Within PET-MAD-S 1.6+D3(BJ) (machine-learned potential), ordered AlAs0.4P0.6 (No. 160) (ε_biax = +0.75% in the (0001) plane) is found to have a volume of 21.4 Å³/atom. AgYS2 (I41/amd) was studied in r2SCAN, where its volume equals 22.0 Å³/atom. SrYAu2Zn2 (No. 164) was studied in BEEF-vdW, where its volume equals 23.9 Å³/atom. In the lab, unstrained ZnO (P63mc) shows a volume of 11.80 Å³/atom (diffraction). Within r2SCAN, wurtzite zinc oxide (ε_biax = -1.2% in the (10-10) plane) is found to have a volume of 11.7 Å³/atom. Within MACE-MPA-0+D3(BJ) (machine-learned potential), ThOsH6 (No. 166) (ε_biax = +1% in the (10-10) plane) is found to have a volume of 8.6 Å³/atom. Within PET-OMAD-S (machine-learned potential), Zr2InZn (No. 123) is found to have a volume of 19.5 Å³/atom. Within PBEsol, Rh5Ni (No. 123) (-2% uniaxial deformation along [001]) is found to have a volume of 12.9 Å³/atom. Within PET-MAD-S 1.6 (machine-learned potential), BeCdSnSiP4 (No. 82) is found to have a volume of 20.8 Å³/atom. Cs3KAu2P2 (No. 6) was studied in PBEsol+D3(BJ), where its volume equals 29.7 Å³/atom. Within PET-OMat-S (machine-learned potential), Ca2AuBi (No. 225) is found to have a volume of 27.8 Å³/atom. Hg4CdSe2Te3 (No. 44) (ε_biax = +1% in the (010) plane) was studied in PET-OMat-S (machine-learned potential), where its volume equals 34.7 Å³/atom. Within PBEsol, YIn4N5 (No. 119) is found to have a volume of 15.9 Å³/atom.